potassium nickel oxide (K3NiO2) [P4_2/mnm] | N12-SX | largest on-site spin moment 0.862 μ_B
Hg3Zn5S7Se [P3m1] | AM05 | cell volume per atom 22 A^3/atom
MgCd3ZnS3Se2 [P1], ordering with P1 symmetry, 47% of pairs unlike | DFT-PBEsol (remark: doubtful: it relaxed to a cell whose proportions differ from the given one's by over 8%) | cell volume per atom 24 A^3/atom
SrMg2AgSi [I4mm] | SevenNet-0 (machine-learned potential) | isotropic shear modulus μ (Hill approximation) 16.18 GPa | Hill Young's modulus EH 42.80 GPa | second-order elastic constant C11 61.62 GPa | second-order elastic constant C12 24.25 GPa | second-order elastic constant C13 31.82 GPa | second-order elastic constant C33 64.41 GPa
KS [P-62m] | DFT-PBEsol | cell volume per atom 30 A^3/atom
Mg-Sc-Rh-Pt compound MgScRhPt [P4_2/mmc] | HSE12s (remark: doubtful: it includes the strain energy of another functional's geometry) | total energy with respect to the F-43m-ordered phase -11.52 meV/atom
PbHg4S5 [I-4m2] | DFT-HSE06 | calculated minimum direct band gap 0.900 eV
Cs3MoO3H3 [R3], -1% uniaxial strain parallel to [1-100] | DFT-r2SCAN | effective mass of electrons 1.17 m₀
Fe-Co compound FeCo3 [Pmmn] | DFT-r2SCAN | net magnetization 1.1 μB per atom
Ag2YGaGeO6 [C2], at p = 1.5 GPa | DFT-HSE06 | cell volume per atom 14 A^3/atom
vanadium lead oxide (V6Pb2O) [P-3m1] | PET-MAD-S 1.6 (machine-learned potential) (remark: without LO-TO splitting) | highest optical phonon frequency at Γ 510 cm^-1
NiSi [Pmmn], +1.8% shear strain between [010] and [100] | HSEsol | calculated energy gap 0.0 eV [experiment: unstrained NiSi (Pnma): band gap = 0 eV (a metal, no gap)]
Mg2GeSn3O6 [Cm] | DFT-PBEsol | cell volume per atom 17 A^3/atom
Nb-Mo-Ag-Al compound NbMoAgAl5 [Pmm2] | DFT-HSE06 | electronic density of states near the Fermi level (within about 0.2 eV) 0.245 states/eV per atom
niobium molybdenum telluride (Nb2MoTe6) [C2/m] | r²SCAN+D3(BJ) | cell volume per atom 27 A^3/atom
niobium molybdenum aluminum boride (Nb3MoAl2B2) [P3m1] | TPSS | formation energy -0.4 eV/atom
strontium calcium hafnium oxide (SrCaHf2O6) [Pmn2_1] | SevenNet-0 (machine-learned potential) | cell volume per atom 13 A^3/atom
B3AsSb2 [Cm] | BEEF-vdW (remark: doubtful: it relaxed to a cell whose proportions differ from the given one's by over 8%) | electronic density of states near the Fermi level (within about 0.2 eV) 0.126 states/eV per atom
C4H6N4O3S2 [P-1], -1.5% biaxial strain parallel to (100), zero out-of-plane strain | HSE06+D3(BJ) (remark: doubtful) | effective mass of electrons 2.76 m₀
B2 LaP | SCAN | electronic density of states near the Fermi level (within about 0.2 eV) 0.273 states/eV per atom
Cs2YbBrCl3 [Cmme] | DFT-r2SCAN (remark: 4f levels left out) | calculated energy gap 5.3 eV
LiOH [R3m] | DFT-PBEsol | cell volume per atom 7 A^3/atom [experiment: LiOH (P4/nmm): volume = 9.08 Å³/atom (diffraction)]
Pd-Pt-Al compound PdPt2Al [P4/mmm] | DFT-HSE06 (remark: doubtful: it includes the strain energy of another functional's geometry) | formation energy -0.8 eV/atom
LaBi2 [Cmcm] | DFT-PBEsol | lattice constant a 4.654 Å | lattice constant b 17.14 Å | c-axis length 4.631 Å | D_calc 10.01 g/cc | mean NN distance 3.313 Å | minimum distance from Bi to any other atom 3.283 Å